{"formula": "trigonal WNiAl10", "sg": "P312", "xc": "DFT (PBE)", "density of states within about 0.4 eV of the Fermi energy [states/eV per atom]": 0.483}
{"formula": "tetragonal PtNiSi", "sg": "I-4m2", "xc": "r2SCAN meta-GGA", "calculated bandgap energy [eV]": 0.00, "measured": "PtNiSi (P-62m): band gap 0 eV (metallic, no gap)"}
{"formula": "rhombohedral Al7As4Sb3", "sg": "R3m", "xc": "rev-vdW-DF2", "calculated bandgap energy [eV]": 0.52, "measured": "Al7As4Sb3 (alloy, F-43m): band gap 1.64 eV (film, photocurrent spectrum)"}
{"formula": "Sr2IrNiO6", "sg": "I4/m", "case": "at 8 GPa", "xc": "DFT (PBE)", "ΔV/V0 [%]": -4.984}
{"formula": "rhombohedral Ga3ScO6", "sg": "R3", "xc": "DFT (PBEsol)", "theoretical density [g/cc]": 5.702, "mean NN distance [Å]": 1.946, "length of lattice vector a [Å]": 5.084, "unit-cell parameter c [Å]": 13.67, "average distance from the Ga site to its 6 nearest neighbors [Å]": 2.015}
{"formula": "cubic tungsten trioxide", "case": "(110) biaxial strain, ε = +0.8%", "xc": "DFT-LDA", "strain energy per atom [meV/atom]": 2.316, "average in-plane normal stress (+ tensile, − compressive) [GPa]": 3.645}
{"formula": "rock-salt LaTe", "sg": "Fm-3m", "xc": "PBEsol+SOC", "calculated bandgap energy [eV]": 0.00, "measured": "band gap 0 eV (NaCl type, a metal, no gap)"}
{"formula": "W2Mo", "sg": "I4/mmm", "xc": "SevenNet-0 (machine-learned potential)", "average volume per atom [Å³ per atom]": 16.1}
{"formula": "wurtzite ZnTe", "sg": "P63mc", "xc": "DFT (PBEsol)", "average volume per atom [Å³ per atom]": 28.0, "measured": "volume 27.59 Å³/atom (diffraction)"}
{"formula": "orthorhombic Ti3WAl8", "sg": "Amm2", "xc": "SevenNet-0 (machine-learned potential)", "average volume per atom [Å³ per atom]": 15.8}
{"formula": "Ga3AlN4", "sg": "P3m1", "case": "+3.6% shear strain between [0001] and [1-100]", "xc": "DFT (PBEsol)", "calculated bandgap energy [eV]": 2.11, "measured": "Al0.25Ga0.75N (alloy): optical gap 4.2 eV (film, nanostructure, 10 K, approximate absorption edge, waveguide layer in GaN quantum dot heterostructure, photoluminescence excitation)"}
{"formula": "rhombohedral BiSb3Se6", "sg": "R3m", "case": "(0001) biaxial strain, ε = -1.5%", "xc": "PBE+D3(BJ)", "strain energy per atom [meV/atom]": 3.500, "average in-plane normal stress (+ tensile, − compressive) [GPa]": -1.409}
{"formula": "ZrTi2PtSi4", "sg": "Pm", "xc": "PET-OMat-S (machine-learned potential)", "polycrystalline shear modulus in the Voigt-Reuss-Hill approximation [GPa]": 51.42, "Hill Young's modulus EH [GPa]": 134.8}
{"formula": "trigonal Hf2WSiC4", "sg": "P3m1", "case": "6 GPa", "xc": "DFT (PBEsol)", "density of states within about 0.2 eV of the Fermi energy [states/eV per atom]": 0.461}
{"formula": "hcp lutetium", "case": "(0001) biaxial strain, ε = +3%", "xc": "r2SCAN meta-GGA", "average volume per atom [Å³ per atom]": 30.5, "measured": "unstrained Lu (P63/mmc): volume 29.69 Å³/atom (diffraction)"}
{"formula": "w-BN", "sg": "P63mc", "case": "+1% uniaxial strain along [0001]", "xc": "non-SCC DFTB (tight binding)", "strain energy per atom [meV/atom]": 1.320, "applied uniaxial stress (σ > 0 for tension) [GPa]": 6.508}
{"formula": "rhombohedral Sc2YGa2N5", "sg": "R3m", "xc": "PET-OMat-S (machine-learned potential)", "remark": "without LO-TO splitting", "highest optical phonon frequency at Γ [cm⁻¹]": 653}
{"formula": "rhombohedral ordered HgS0.5Se0.5", "sg": "R-3m", "xc": "DFT (PBE)", "remark": "without LO-TO splitting", "highest optical phonon frequency at Γ [cm⁻¹]": 167}
{"formula": "double perovskite LiLa2TaO6", "case": "(001) biaxial strain, ε = -2%", "xc": "DFT (PBEsol)", "remark": "doubtful", "effective mass of electrons [m0]": 2.27}
{"formula": "BaIn2SiGe", "sg": "I4mm", "xc": "r2SCAN meta-GGA", "calculated bandgap energy [eV]": 0.00}
{"formula": "diamond-cubic germanium", "xc": "SCAN", "calculated bandgap energy [eV]": 0.15}
{"formula": "tetragonal Y2CoIn8", "sg": "P4/mmm", "xc": "DFT-LDA", "density of states within about 0.4 eV of the Fermi energy [states/eV per atom]": 0.461}
{"formula": "monoclinic CGeSi10", "sg": "Cm", "xc": "DFT (PBE)", "density of states within about 0.4 eV of the Fermi energy [states/eV per atom]": 0.080}
{"formula": "trigonal Pb2CdI6", "sg": "P3m1", "xc": "SevenNet-l3i5+D3(BJ) (machine-learned potential)", "average volume per atom [Å³ per atom]": 39.4}